Calculated properties

Compound & Space group & Case & Method & Remark & Result & observed \\
\hline
Hf2SrSnO6 & Amm2, orthorhombic & - & SevenNet-l3i5 (machine-learned potential) & - & lowest Γ-point phonon frequency excluding acoustic modes (imaginary reported as negative) -106.0 cm-1 & - \\
Pb6SeTe5 & P2/m, monoclinic & strained +3% in shear between [100] and [001] & PET-MAD-S 1.6 (machine-learned potential) & - & energy difference ΔE with respect to the unstrained lattice 3.513 meV/atom; shearing stress (τ) 1.109 GPa & - \\
ordered Ge0.5Si0.5C & P-6m2, hexagonal & - & rev-vdW-DF2 & - & lowest Γ-point phonon frequency excluding acoustic modes (imaginary reported as negative) 44.76 cm-1 & - \\
ordered In0.4Al0.6P0.8As0.2 & R3m, rhombohedral & - & revTPSS & - & me* 0.34 m₀ & - \\
RuSi2 & Fm-3m & - & RPBE & - & density of states within about 0.2 eV of the Fermi energy 0.789 states/eV per atom; ⟨vF⟩ 5.362 10⁵ m/s & - \\
BiSe & P63mc & - & r2SCAN+D4 & - & density of states within about 0.2 eV of the Fermi energy 0.676 states/eV per atom & - \\
fluorite ZrO2 & - & - & MACE-MPA-0 (machine-learned potential) & - & energy per atom referenced to the C2/m structure 23.85 meV/atom & - \\
NbCuO3 & R-3c, rhombohedral & ε_biax = +2% in the (0001) plane, all other strains zero & DFT-PBE & doubtful & mean in-plane stress σ∥ (positive = tensile) 9.063 GPa & - \\
Zr2MgN3Cl & P4/mmm, tetragonal & - & LDA (VWN) & - & theoretical energy band gap 0.0 eV & - \\
ordered Zr0.25Ti0.75O2 & P2/m, monoclinic & - & DFT (LDA) & - & unit-cell edge length a 4.610 Å; unit-cell parameter b 3.010 Å; c 9.244 Å; ρ 4.697 g/cm3; mean nearest-neighbour distance 1.952 Å; conventional unit-cell parameter β 90.14 degrees & - \\
CuAgPd2 & Fm-3m, cubic & - & WC & - & ⟨vF⟩ 3.155 10⁵ m/s & - \\
CoPd & R-3m & at 3 GPa & DFT (r2SCAN) & - & density of states within about 0.2 eV of the Fermi energy 0.987 states/eV per atom; ⟨vF⟩ 3.916 10⁵ m/s; spin polarization around the Fermi energy -74.58 %; largest local magnetic moment (spin contribution) 2.058 Bohr magnetons & CoPd (alloy, Fm-3m) at ambient pressure: ordered moment = 2 μB (for Co, neutron diffuse scattering) \\
ordered AgMg0.5Zn0.5H3 & Fm-3m, cubic & - & DFT-PBEsol & - & atomic volume 10 Å3/atom & - \\
CuAu-ordered Ga0.5Al0.5N & - & at 12 GPa & DFT-PBEsol & doubtful & enthalpy difference with respect to the R-3m structure -133.6 meV/atom & - \\
Co5Ir & Cmmm, orthorhombic & - & DFT (LDA) & - & density of states within about 0.2 eV of the Fermi energy 1.631 states/eV per atom; spin polarization around the Fermi energy -9.46 %; largest local magnetic moment (spin contribution) 1.316 Bohr magnetons & - \\
ordered W0.5Mo0.5N & P63/mmc, hexagonal & - & PET-OMat-S (machine-learned potential) & - & Voigt–Reuss–Hill shear modulus 200.6 GPa; E_Hill 511.2 GPa; elastic stiffness constant C11 617.5 GPa; elastic stiffness constant C12 267.4 GPa; elastic stiffness constant C13 223.9 GPa; elastic stiffness constant C33 739.1 GPa & - \\
ordered MoVS3.5Se0.5 & P3m1, trigonal & - & MACE-MPA-0 (machine-learned potential) & doubtful: it includes the strain energy of another functional's geometry & ΔEf -0.8 eV per atom & - \\
AlCuCoPt & P4mm, tetragonal & in the unit cell of TiCoCuAl & DFT (r2SCAN) & - & density of states within about 0.2 eV of the Fermi energy 0.644 states/eV per atom; ⟨vF⟩ 3.409 10⁵ m/s; spin polarization around the Fermi energy -44.77 %; largest local magnetic moment (spin contribution) 1.404 Bohr magnetons & - \\
SnHfS2Se2 & - & two-dimensional crystal, biaxial in-plane strain ε = -1.5% & DFT-PBE & doubtful & WF 5.9 eV & - \\
ZnCr3N & Pm-3m, cubic & - & HSE03 & - & theoretical energy band gap 0.0 eV & - \\
BaSrHfTiO6 & Pmmm & +2% biaxial strain in the (100) plane & DFT (r2SCAN) & - & me* 0.75 m₀ & - \\
TiIrCo2 & P4/mmm & +1% biaxial strain in the (110) plane & DFT (r2SCAN) & - & density of states within about 0.2 eV of the Fermi energy 0.979 states/eV per atom; ⟨vF⟩ 3.122 10⁵ m/s; energy difference ΔE with respect to the unstrained lattice 3.681 meV/atom; mean in-plane stress σ∥ (positive = tensile) 5.109 GPa & - \\
La6CdInC2 & P4/mmm & +1.6% biaxial strain in the (110) plane & MACE-MPA-0 (machine-learned potential) & - & atomic volume 28 Å3/atom & - \\
PbGe4 & I-4m2, tetragonal & (001) biaxial strain, ε = +2.4% & SevenNet-l3i5 (machine-learned potential) & - & atomic volume 28 Å3/atom & - \\